Simulation summary

the alpha-aluminium oxide(0001) surface (6.6 Å thick film) was studied in r²SCAN, where its VBM depth below vacuum equals 7.23 eV.
Within GGA-PBE, the orthorhombic WGeSi(010) surface in Cmcm (4.0 Å thick film) is found to have a calculated energy band gap of 0.00 eV.
Within GGA-PBEsol, a two-dimensional crystal of ordered GeSe0.75S0.25 (remark: doubtful: it includes the strain energy of another functional's geometry) is found to have a mixing enthalpy ΔH_mix with respect to GeSe and GeS in the same 2D structure of 3.663 meV per atom.
the monoclinic Hg2P3Cl(001) surface in C2/c (3.7 Å thick film) was studied in GGA-PBE, where its calculated energy band gap equals 1.95 eV.
the trigonal Cd3SSe2(11-20) surface in P-3m1 (7.9 Å thick film) was studied in RPBE (remark: doubtful: it includes the strain energy of another functional's geometry), where its surface energy per unit area equals 0.34 J m-2.
monoclinic ordered In0.2Ga0.4Al0.4Sb0.8As0.2 in Cm was studied in LDA (remark: doubtful), where its electron band mass equals 0.03 m0.
Within GGA-PBEsol, the trigonal PtNi2(10-11) surface in P-3m1 (4.3 Å thick film) is found to have a near-Fermi-level density of states (DOS, window half-width ≈ 0.2 eV) of 1.780 states/eV per atom, a spin polarisation in the vicinity of the Fermi level of -62.75 % and a maximum site-projected spin moment of 0.827 μB.
Sn at the Ga position in β-gallium monoselenide (on 1 of 16 sublattice sites) was studied in PBE+D3(BJ), where its a equals 3.801 Å, its c-axis lattice parameter equals 15.93 Å, its average distance from the impurity site to the 4 nearest atoms equals 2.642 Å and its relative variation of the volume per atom equals 0.929 %.
The (100) surface of CaZnBiF in P4/nmm (8.4 Å film) was studied in r2SCAN+SOC (remark: doubtful: it includes the strain energy of another functional's geometry), where its surface energy per unit area equals 0.44 J m-2.
Within GGA-PBEsol, rock-salt HfN in Fm-3m is found to have a near-Fermi-level density of states (DOS, window half-width ≈ 0.2 eV) of 0.312 states/eV per atom and a mean Fermi velocity ⟨v_F⟩ of 10.68 10⁵ m/s.
Within rev-vdW-DF2, a sheet of Ga4Se3S in Cm (2 layers) is found to have a calculated lowest direct band-gap energy E_dir of 1.533 eV.
Within LAK, orthorhombic Pd3Ru2PtSi3 in Amm2 is found to have a calculated energy band gap of 0.00 eV.
Within r2SCAN+D3(BJ), a substitutional Hf dopant (14-fold site) in orthorhombic titanium in Cmmm (4.17% Hf-doped, under +3% (10-10) epitaxial strain) is found to have a near-Fermi-level density of states (DOS, window half-width ≈ 0.4 eV) of 1.006 states/eV per atom.
A sheet of r-BN in R3m (1 layer) was studied in LDA (VWN), where its electron band mass equals 0.92 m0.
orthorhombic NaSn2 in Fmmm was studied in GGA-PBE, where its near-Fermi-level density of states (DOS, window half-width ≈ 0.2 eV) equals 0.420 states/eV per atom and its mean Fermi velocity ⟨v_F⟩ equals 9.376 10⁵ m/s.
Zn3SeTe2 in P3m1 was studied in HSE06@PBE, where its calculated max. energy gap near E_F equals 1.424 eV and its calculated energy separation between the highest filled and lowest empty states equals 1.424 eV.
the monoclinic Zn2SO(010) surface in Cm (15.6 Å thick film) was studied in GGA-PBEsol, where its EA equals 4.38 eV.
Within PET-OMat-S (machine-learned potential), TiCrO4 in Cmmm is found to have a lowest optical phonon frequency at Γ (imaginary shown as negative) of -263.3 cm⁻¹.
Within vdW-DF-C09, the orthorhombic TiNb2N3(010) surface in Cmcm (7.6 Å thick film) is found to have a near-Fermi-level density of states (DOS, window half-width ≈ 0.2 eV) of 0.469 states/eV per atom.
Within PBE+D3(BJ), Pb substituting for Sb (5-fold site) in Sb2SSeI2 in Pmn21 (1 in 8) is found to have an a of 4.065 Å, a unit cell dimension b of 8.597 Å, a c-axis lattice parameter of 10.27 Å, an average distance from the impurity site to the 5 nearest atoms of 3.044 Å and a relative variation of the volume per atom of 0.338 %.
Within PET-OMat-S (machine-learned potential), orthorhombic Mg3Cd2Be3S8 in Cmm2 is found to have a θ_D from elastic constants of 372.7 K.
the hexagonal indium metal(0001) surface in P6_3/mmc (5.5 Å thick film) was studied in r2SCAN+rVV10, where its electron work function equals 4.17 eV. Measurements on In (I4/mmm) find a work function of 4.12 eV.
Within GGA-PBEsol, Al at the Sn position (next to 3 S and 3 Se) in rhombohedral ordered SnS1.25Se0.75 in R3m (on 1 of 8 sublattice sites) is found to have a ΔE_sub of -0.58 eV.
orthorhombic MnCoPtNi in Pmm2 was studied in LDA, where its net magnetization equals 1.37 μB/atom.
The (100) surface of YSc2InN4 in I-4m2 (9.3 Å film) was studied in r²SCAN, where its VBM depth below vacuum equals 3.80 eV.
the orthorhombic ordered Ga0.8Al0.2As(100) surface in Imm2 (6.0 Å thick film) was studied in HSE06@PBE, where its calculated energy band gap equals 0.77 eV. In experiments on Ga0.8Al0.2As (alloy, F-43m), the band gap is 1.76 eV (film, low temperature, -400 mV bias, photocurrent onset).
Within r²SCAN, the tetragonal Ba2SnPbO6(100) surface in I4/m (8.9 Å thick film) is found to have a mean nearest-neighbour distance of 2.154 Å, a slab thickness d between the centres of the outermost atoms of 8.315 Å and a shortest interatomic distance of 1.945 Å.
trigonal Mg2CdZn3O6 in P3m1 was studied in MACE-MPA-0 (machine-learned potential), where its E_form equals -1.83 eV/atom.
Within GGA-PBEsol, C at the N position in orthorhombic HfAlN in Pmn2_1 (25% C doping) is found to have an a of 3.100 Å, a unit cell dimension b of 5.026 Å, a c-axis lattice parameter of 5.020 Å, an average distance from the impurity site to the 3 nearest atoms of 2.003 Å and a relative variation of the volume per atom of 0.192 %.
monoclinic W2P3N in Cm was studied in GGA-PBEsol, where its average N nearest-neighbor distance equals 1.796 Å and its average P nearest-neighbor distance equals 1.967 Å.
rhombohedral CdMg5O6 in R3 was studied in GGA-PBEsol, where its volume equals 12.5 Å3/atom.
Within r2SCAN+D3(BJ), the (110) surface of beta-brass (CuZn) (8.4 Å thick film) (remark: doubtful) is found to have a near-Fermi-level density of states (DOS, window half-width ≈ 0.2 eV) of 0.333 states/eV per atom.